LiLa2RuO6 (P21/c): theory against experiment

### Curie-Weiss temperature
| source | value | notes |
|---|---|---|
| r2SCAN meta-GGA | -102 K | calculated |
| measured | -184 K | - |
| measured | -170 K | double perovskite |

### Volume
| source | value | notes |
|---|---|---|
| r2SCAN+rVV10 | 12.08 Å³/atom | calculated |
| PET-OMat-S (machine-learned potential) | 12.61 Å³/atom | calculated |
| HSE06 hybrid DFT | 12.27 Å³/atom | calculated |
| MACE-MPA-0 (machine-learned potential) | 12.6 Å³/atom | calculated |
| r2SCAN meta-GGA | 12.27 Å³/atom | calculated |
| DFT (PBE) | 12.64 Å³/atom | calculated |
| SevenNet-l3i5 (machine-learned potential) | 12.73 Å³/atom | calculated |
| PET-OMat-S+D3(BJ) (machine-learned potential) | 12.21 Å³/atom | calculated |
| r2SCAN+U | 12.3 Å³/atom | calculated |
| DFT (PBEsol) | 12.04 Å³/atom | calculated |
| measured | 12.20 Å³/atom | diffraction |